First-principles data

When ordered Mg₀.₂₅Cd₀.₇₅Te (space group P3m1) (+3% uniaxial strain along [11-20], other dimensions held) is calculated with LDA, the total energy per atom referenced to zero strain is 5.371 meV atom⁻¹ and the uniaxial normal stress (compression negative) is 1.821 GPa. When CrAl₃O₆ (space group R3) (at 1.5 GPa) is calculated with SCAN (remark: doubtful), the directionally averaged hole effective mass (harmonic mean) is 4.956 m_e. We ran GGA-PBEsol on BaPd₂P₂ (space group P4/mmm) (remark: without LO-TO splitting) and found that its highest Γ-point phonon frequency is 325 cm-1. When AlF3 (space group R-3c) (on the lattice of CrF3) is calculated with GGA-PBE, the effective mass of electrons is 0.54 m_e. We ran PBE+D3(BJ) on SnSeTe (space group P3m1) (-1% biaxial strain in the (0001) plane) and found that its unit-cell parameter a is 4.079 angstrom, its crystallographic density Dx is 6.705 g/cm3, its avg. NN distance rNN is 2.879 angstrom and its shortest bond length from Te to its first coordination sphere is 2.957 angstrom. We ran GGA-PBEsol on a 2D sheet of LiBr and found that its avg. NN distance rNN is 2.516 angstrom, its thickness d from the bottommost to the topmost atom is 3.076 angstrom, its shortest bond length from Li to its first coordination sphere is 2.516 angstrom and its d_max from Li to its first coordination shell is 2.598 angstrom. When CdIn₂HfO₆ (space group P-6m2) is calculated with SevenNet-l3i5 (machine-learned potential), the formation energy per atom is -1.80 eV/atom. When ordered In₀.₅Ga₀.₅Se (space group R3m) is calculated with SevenNet-l3i5+D3(BJ) (machine-learned potential) (remark: without LO-TO splitting), the highest Γ-point phonon frequency is 258 cm-1. When rock-salt SiC (space group Fm-3m) is calculated with r²SCAN (remark: doubtful: it includes the strain energy of another functional's geometry), the formation energy per atom is 0.47 eV/atom. When SiC (cubic, beta, F-43m) is measured, the formation enthalpy is -65.3 kJ/mol (298.15 K). When AlSb (space group F-43m) (on the lattice of GaSb) is calculated with rev-vdW-DF2, the Voigt-Reuss-Hill Poisson ratio ν_VRH is 0.256, the aggregate compressional wave velocity VP is 4.635 km s⁻¹, the S-wave velocity of the polycrystalline material is 2.656 km s⁻¹ and the elastic-constant Debye temperature TD is 282.3 K. In the lab, unstrained AlSb (F-43m) shows a Poisson's ratio of 0.268 (isotropic average of measured elastic constants), a longitudinal speed of sound of 4.91 km/s and a transverse speed of sound of 2.84 km/s. In the lab, unstrained AlSb (zincblende, F-43m) shows a Debye temperature of 292 K (300 K). We ran EAM (force field) on body-centered cubic Ta and found that its relative energy vs. the P42/mnm polymorph is -76.28 meV atom⁻¹. When Ba₂SrVO₅ (space group I4/mcm) is calculated with r²SCAN, the net magnetization is 0.00 μB/atom.